{"compound": "BaF3K", "space_group": "No. 221", "method": "WC", "calculated electronic band gap [eV]": 4.50}
{"compound": "hexagonal vanadium disilicide", "method": "PET-OMat-S (machine-learned potential)", "volume [Å³ per atom]": 12.8, "observed": "volume = 12.82 Å³/atom (diffraction)"}
{"compound": "cubic perovskite potassium manganese trifluoride", "method": "r²SCAN", "remark": "not the ground state", "K_0 [GPa]": 75, "observed": "bulk modulus = 63.22 GPa (perovskite, single crystal, 298 K, isothermal, ultrasonic pulse)"}
{"compound": "tetragonal barium titanium oxide", "space_group": "No. 99", "system": "uniaxial strain ∥ [100]: +2%", "method": "SevenNet-l3i5 (machine-learned potential)", "volume [Å³ per atom]": 13.5, "observed": "unstrained BaTiO3 (P4mm): volume = 12.85 Å³/atom (diffraction)"}
{"compound": "Ag3CdNiSe4", "space_group": "No. 215", "system": "alternating spin-up and spin-down (001) planes", "method": "GGA-PBEsol", "remark": "doubtful: it includes the strain energy of another functional's geometry", "total energy minus that of the run with ferromagnetic starting moments [meV per Ni atom]": -0.86}
{"compound": "ordered Sn0.25Ge0.5Si0.25O2", "space_group": "No. 12", "system": "(001) plane strained biaxially by +3%, remaining dimensions unchanged", "method": "PBE0@PBE", "calculated direct band gap [eV]": 3.963}
{"compound": "Ga2In2AsSb3", "space_group": "Pm", "method": "MACE-MPA-0 (machine-learned potential)", "remark": "without LO-TO splitting", "highest phonon wavenumber at q = 0 (without LO–TO splitting) [cm⁻¹]": 207}
{"compound": "ordered ZnS0.2Te0.8", "space_group": "No. 160", "method": "PET-OMat-S (machine-learned potential)", "elastic stiffness constant C44 [GPa]": 18.89, "Poisson's ratio (Hill)": 0.292, "speed of sound (longitudinal, polycrystalline) [km s⁻¹]": 3.744, "speed of sound (shear waves, polycrystal) [km s⁻¹]": 2.030, "Debye temperature from elastic constants [K]": 223.0}
{"compound": "barium hexaboride", "space_group": "No. 221", "system": "(111)-plane biaxial strain: -1.5%", "method": "GGA-PBEsol", "remark": "without LO-TO splitting", "highest phonon wavenumber at q = 0 (without LO–TO splitting) [cm⁻¹]": 1159}
{"compound": "RbNaGeF6", "space_group": "P3m1", "method": "GGA-PBE", "volume [Å³ per atom]": 17.1}
{"compound": "ordered Y5Ge1.5Si1.5", "space_group": "No. 189", "system": "uniaxial strain ∥ [0001]: -2.25%", "method": "PET-OMAD-S (machine-learned potential)", "volume [Å³ per atom]": 23.7}
{"compound": "Nb2O9Pb3Zr", "space_group": "No. 99", "system": "uniaxial strain ∥ [001]: -0.8%", "method": "GGA-PBE", "N(E) within ~0.4 eV of E_F [states/eV per atom]": 0.293}